First-principles data

With DFT (r2SCAN), we obtain for TiMn2 [P63/mmc] a V/N of 14.2 A^3/atom. When it is measured, the volume is 13.38 Å³/atom (diffraction).
With DFT (PBEsol), we obtain for Hf5CuSn3 [P6_3/mcm] a V/N of 19.9 A^3/atom.
Calculations on Ga2VO4 [P4_122] with r2SCAN+U yield a V/N of 10.4 A^3/atom.
With DFT (r2SCAN), we obtain for Sc2BeSi [P2_1/m] a V/N of 17.6 A^3/atom.
With r2SCAN+U, we obtain for CuFe2V3O12 [P-1] a V/N of 12.9 A^3/atom.
With DFT (r2SCAN), we obtain for NiRhGe2 [Pmc21] a V/N of 14.2 A^3/atom.
With DFT (r2SCAN), we obtain for V5Ge4 [Pnma] a V/N of 14.6 A^3/atom.
Calculations on SrIr4B4 [P4_2/n] with DFT (r2SCAN) yield a V/N of 13.0 A^3/atom.
Calculations on HfZrO4 [I4_1md] (spin-restricted) with DFT (r2SCAN) yield a V/N of 12.7 A^3/atom.
Calculations on Mn3C [Pnma] with DFT (r2SCAN) yield a V/N of 10.7 A^3/atom.
With DFT (r2SCAN), we obtain for Ag2CdSiS4 [Pmn21] a V/N of 22.2 A^3/atom.
With hybrid DFT (HSE06), we obtain for Er3ScS6 [P2_1/m] a V/N of 21.5 A^3/atom.
Calculations on Ba3(PSe4)(PO4) [P-1] with DFT (r2SCAN) yield a V/N of 23.1 A^3/atom.
With DFT (r2SCAN), we obtain for Pt2ZrIn [Fm-3m] a V/N of 18.1 A^3/atom.
Calculations on LiRh2Bi [Fm-3m] with r2SCAN+rVV10 yield a V/N of 15.4 A^3/atom.
With DFT (r2SCAN), we obtain for alpha-Ca2SiO4 [P-3m1] a V/N of 13.9 A^3/atom. Measurements on Ca2SiO4 (P21/c) find a volume of 12.38 Å³/atom (diffraction).
With DFT (r2SCAN), we obtain for Fe15Ir [Pm-3m] a V/N of 12.0 A^3/atom.
Calculations on Ba(OCN)I [Pnma] with DFT (r2SCAN) yield a V/N of 23.9 A^3/atom. Experiment gives Ba(OCN)I (Pnma) a volume of 23.53 Å³/atom (298 K, diffraction).
Calculations on CsVN2 [Fd-3m] with DFT (r2SCAN) yield a V/N of 18.0 A^3/atom.
With r2SCAN+rVV10, we obtain for ZnAl4As4Se [R3m] a V/N of 22.7 A^3/atom.
Calculations on NaOCN [Cm] with DFT (r2SCAN) yield a V/N of 13.7 A^3/atom.
Calculations on Cr3Si-type Mo3Pt with revTPSS yield a V/N of 15.3 A^3/atom. Experiment gives it a volume of 15.50 Å³/atom (diffraction).
With DFT (r2SCAN), we obtain for TaAu4 [I4/mmm] a V/N of 17.5 A^3/atom.
With DFT (r2SCAN), we obtain for Co5Ni [P-62m] a V/N of 10.6 A^3/atom.
With DFT (r2SCAN), we obtain for LiCu2 [Immm] a V/N of 11.8 A^3/atom.
Calculations on LaRhGe [P2_1/c] with DFT (r2SCAN) yield a V/N of 21.9 A^3/atom.
Calculations on Hf3V2Ga6 [Pmmn] with DFT (r2SCAN) yield a V/N of 16.7 A^3/atom.
Calculations on FeCo5Ga4 [P4/mmm] with DFT (r2SCAN) yield a V/N of 11.6 A^3/atom.
With DFT (r2SCAN), we obtain for BeZnSn2As4 [I-4] a V/N of 23.7 A^3/atom.
With DFT (r2SCAN), we obtain for delta′-Ti2N a V/N of 12.6 A^3/atom. Measurements on Ti2N (I41/amd) find a volume of 12.58 Å³/atom (diffraction).
With hybrid DFT (HSE06), we obtain for Ba5Pt2O9 [P321] a V/N of 16.6 A^3/atom.
Calculations on LaAuSb2 [P4/nmm] with DFT (r2SCAN) yield a V/N of 26.5 A^3/atom. As measured, it has a volume of 25.66 Å³/atom (diffraction).